formula  space group  case  theory  remark  result  lab value
BaPCl  I4mm, #107  -  PET-OMat-S (machine-learned potential)  without LO-TO splitting  ω_max(Γ) 348 cm⁻¹  -
SnHfO4  Pmma, #51  (100) plane strained biaxially by -4.5%, remaining dimensions unchanged  r²SCAN  -  calculated Eg 4.04 eV  -
Li2PbNP  P4/mmm  -  PBE  -  average volume per atom 15.6 Å³/atom  -
Al3Se2S  -  sheet  r²SCAN  -  ⟨dNN⟩ 2.390 Å; vertical height h between the lowest and highest atoms 4.929 Å; lattice parameter a 3.694 Å; b-axis lattice constant 19.17 Å; average of the 4 shortest interatomic distances from the Al site 2.448 Å  -
Ga2Nb3Ta3  Pmm2, #25  -1% [100] uniaxial strain  PBEsol  -  lattice parameter a 5.017 Å; b-axis lattice constant 5.195 Å; unit cell dimension c 5.144 Å; density 11.90 g cm⁻³; ⟨dNN⟩ 2.600 Å; shortest Nb–neighbor distance in the first coordination shell 2.483 Å  -
14H-SiC  -  (10-10)-plane biaxial strain: +1%  GFN1-xTB (tight binding)  -  electron effective mass m* 0.63 mₑ  unstrained SiC (alpha, wurtzite, P63mc): electron mass = 0.6 m_e (300 K)
LaPrV2O6  P4/mmm  -  CHGNet 0.3.0 (machine-learned potential)  without LO-TO splitting  ω_max(Γ) 533 cm⁻¹  -
In3PAs2  I-4m2, #119  -  PBE  doubtful  elastic tensor component C44 32.91 GPa; Poisson's ratio (Voigt–Reuss–Hill average) 0.294; hardness (Vickers, empirical estimate) 3.739 GPa; longitudinal acoustic velocity (polycrystalline average) 4.079 km s⁻¹; speed of sound (shear waves, polycrystal) 2.205 km s⁻¹; Debye temperature derived from elastic moduli 239.8 K  -
TiRh3  Pm-3m  -  PET-OMat-S (machine-learned potential)  -  average volume per atom 14.2 Å³/atom  volume = 13.96 Å³/atom (diffraction)
FeCoB2  Pmn21  -1.5% biaxial strain in the (010) plane  PBE  -  lattice parameter a 2.946 Å; b-axis lattice constant 5.413 Å; unit cell dimension c 3.899 Å; density 7.284 g cm⁻³; ⟨dNN⟩ 1.944 Å; shortest Fe–neighbor distance in the first coordination shell 2.117 Å  -
Ga2InN3  Cm, #8  uniaxial [010] strain of -3%, laterally clamped  PET-MAD-S 1.6 (machine-learned potential)  -  strain energy per atom 11.43 meV atom⁻¹; σ_uniaxial (tensile > 0) -9.877 GPa  -
Li5TaSe5  C2/m  -  PBE  -  avg. 1NN shell distance (Se site) 2.627 Å  -
TaAs  I41md, #109  (001)-plane biaxial strain: -2.25%  r²SCAN  without LO-TO splitting  ω_max(Γ) 264 cm⁻¹  unstrained TaAs (non-centrosymmetric body-centred tetragonal, I41md): highest zone-centre phonon = 260.9 cm⁻¹ (single crystal, 300 K, polarized Raman scattering)
wurtzite InAs  P63mc  -  LDA  -  lowest zone-centre optic mode frequency (negative when imaginary) 39.19 cm⁻¹  -
GaIn5N5Sb  P3m1, #156  -  r²SCAN  -  average DOS within approximately ±0.4 eV of the Fermi level 0.118 states/eV per atom; elastic tensor component C11 156.2 GPa; elastic tensor component C12 76.49 GPa; elastic tensor component C13 30.84 GPa; elastic tensor component C33 86.02 GPa; elastic tensor component C44 -51.71 GPa  -
Al3GaCdZnO8  R3m, #160  (0001)-plane biaxial strain: +1.5%  r²SCAN  -  average volume per atom 10.4 Å³/atom  -
InZn  Pm-3m, #221  -  WC+SOC  -  calculated Eg 0.00 eV  -
α-V2O5  Pmmn  -  r²SCAN  -  G_VRH 34.91 GPa; Hill-averaged Young's modulus 88.96 GPa; Poisson's ratio (Voigt–Reuss–Hill average) 0.274; longitudinal acoustic velocity (polycrystalline average) 5.757 km s⁻¹; speed of sound (shear waves, polycrystal) 3.211 km s⁻¹  -
MnPd  C2/m  at 12 GPa  PBE  -  average DOS within approximately ±0.4 eV of the Fermi level 0.813 states/eV per atom; maximum spin magnetic moment on a single atom 3.245 μ_B  MnPd (CuAuI type, P4/mmm) at ambient pressure: ordered moment = 4.4 μB (for Mn, 298 K, neutron diffraction)
Ti7ZrSi8  Pmmm, #47  +1% [100] uniaxial strain  MACE-MPA-0 (machine-learned potential)  -  strain energy per atom 0.178 meV atom⁻¹; σ_uniaxial (tensile > 0) 0.400 GPa  -
KYS2  R-3m  -  r²SCAN  -  average volume per atom 25.9 Å³/atom  volume = 25.54 Å³/atom (293 K, diffraction)
Fe3CoNi2P3  Amm2  -  PBE  -  electronic density of states at the Fermi level N(EF) 0.805 states/eV per atom; spin polarization near EF -75.05 %; maximum spin magnetic moment on a single atom 1.683 μ_B  -
IrCoSi4  P4/mmm  -  r²SCAN  -  average DOS within approximately ±0.2 eV of the Fermi level 0.283 states/eV per atom  -
Ru2CaSrO6  Imm2, #44  +2% [100] uniaxial strain  AM05  -  average DOS within approximately ±0.2 eV of the Fermi level 0.734 states/eV per atom; spin polarization near EF -5.77 %; maximum spin magnetic moment on a single atom 0.648 μ_B  -